Crystal  Functional  V/N [Å³ per atom]  expt.
baryte (BaSO4)  r²SCAN  14.5  volume = 14.44 Å³/atom (293 K, diffraction)